DFT results

PET-MAD-S 1.6 (machine-learned potential) predicts that PbTi$_{3}$O$_{7}$ in P2$_{1}$/m, no. 11 (-3% uniaxial strain along [100]) has a volume of 12 Å³ per atom.

HSE06 gives CdI2-type iron(II) bromide in P$\bar{3}$m1, no. 164 (spins parallel) a net magnetic moment of 1.3 μB per atom. As measured, FeBr2 (P-3m1) has a saturation moment per atom of 1.416 μB (in a saturating field, 4.2 K, magnetization above the metamagnetic transition at 3.15 T).

LMBJ predicts that NaSr2Pb2B3N6 in Fmmm has a hole mass (harmonic mean over directions) of 0.627 m_e.

PBEsol gives Y$_{3}$ScO$_{6}$ in R$\bar{3}$, no. 148 (+2.25% biaxial strain in the (10-10) plane, other dimensions held) an energy relative to the unstrained cell of 14.12 meV/atom and a mean in-plane stress, positive in tension of 7.204 GPa.

rVV10 predicts that C$_{10}$H$_{4}$Br$_{2}$N$_{4}$S$_{4}$ in P2$_{1}$/c, no. 14 has a mean electron effective mass of 1.64 electron masses.

PBEsol predicts that MnV$_{5}$B$_{8}$ in C2, no. 5 (-0.5% biaxial strain in the (100) plane) has a lattice constant a of 4.196 Å, a lattice constant b of 13.00 Å, a lattice constant c of 4.170 Å, a density of 5.782 g/cm³, a mean distance to the nearest neighbour of 1.931 Å and a shortest distance from B to its first shell of neighbours of 1.720 Å.

SevenNet-l3i5 (machine-learned potential) predicts that tin diselenide (SnSe$_{2}$) in Pa$\bar{3}$, no. 205 (remark: doubtful: it includes the strain energy of another functional's geometry) has an energy relative to the I4/mcm structure of 5.98 meV/atom.

HSE06 predicts that Y4LuSb5 in I4/m has a theoretical band gap of 0.0 eV.

LDA gives SrTaH$_{7}$ in P2$_{1}$/m, no. 11 (at 12 GPa) a theoretical smallest direct gap of 0.941 eV.

r²SCAN predicts that alpha-PbO2-type germanium dioxide (remark: doubtful) has a hole mass (harmonic mean over directions) of 0.899 m_e.

r²SCAN predicts that Fr$_{2}$HfH$_{6}$ in P$\bar{3}$m1, no. 164 has a formation energy of -0.2 eV per atom.

LDA predicts that half-Heusler MgCuSb in F$\bar{4}$3m, no. 216 (+1.5% biaxial strain in the (001) plane) has a density of states within about 0.2 eV of the Fermi level of 0.154 states/eV per atom, a mean Fermi velocity of 6.637 10⁵ m/s, an energy relative to the unstrained cell of 3.212 meV/atom and a mean in-plane stress, positive in tension of 1.738 GPa.

r²SCAN gives ordered In$_{0.5}$Sc$_{0.5}$BN$_{2}$ in I$\bar{4}$2m, no. 121 a mean electron effective mass of 0.61 electron masses.

r2SCAN+rVV10 gives AlBNP in C2/m, no. 12 (at 15 GPa) a lattice constant a of 11.66 Å, a lattice constant b of 3.161 Å, a lattice constant c of 5.525 Å, a density of 3.019 g/cm³, a mean distance to the nearest neighbour of 1.640 Å and a shortest distance from Al to its first shell of neighbours of 1.839 Å.

PET-OMat-S (machine-learned potential) gives La$_{2}$YBiTe$_{2}$ in Imm2, no. 44 (-2.4% uniaxial strain along [001]) a volume of 33 Å³ per atom.

PBEsol gives vanadium monoselenide (VSe) in P6$_{3}$/mmc, no. 194 (+1% biaxial strain in the (0001) plane) (remark: not the ground state) a volume of 17 Å³ per atom. Measurements on unstrained VSe (P63/mmc) find a volume of 16.59 Å³/atom (diffraction).